Simulation summary

| compound | space group | system | functional | remark | result | observed |
|---|---|---|---|---|---|---|
| delafossite LaCuO₂ | R3̄m | +2.4% (0001) biaxial strain | HSE06 | - | average volume per atom 18.6 Å³ per atom | unstrained LaCuO2 (R-3m): volume = 18.10 Å³/atom (diffraction) |
| orthorhombic Mg₂ZnCo₂O₅ | Imm2 | - | r²SCAN+rVV10 | - | highest spin magnetic moment among all atomic sites 2.500 Bohr magnetons | - |
| SrCaZrPbO6 | R3 | - | HSE06 | - | computed minimum direct band gap 4.090 eV | - |
| Ba3Au2Cd2As4 | P-3m1 | - | r2SCAN | - | E_form -0.96 eV per atom | - |
| monoclinic BaCu₂SiTe₃Se | Cm | - | r2SCAN | - | average electron effective mass 0.48 m₀ | - |
| Mn2Co3Al | Cmmm | - | HSE06 | doubtful; without LO-TO splitting | highest Γ-point phonon frequency 325 cm^-1 | - |
| tetragonal Ti₂Co | I4/mmm | - | PBEsol | - | average volume per atom 13.7 Å³ per atom | Ti2Co (Fd-3m): volume = 12.70 Å³/atom (diffraction) |
| tetragonal Ir₄RhAl₅ | P4/m | - | r²SCAN+SOC | - | E_form -1.04 eV per atom | - |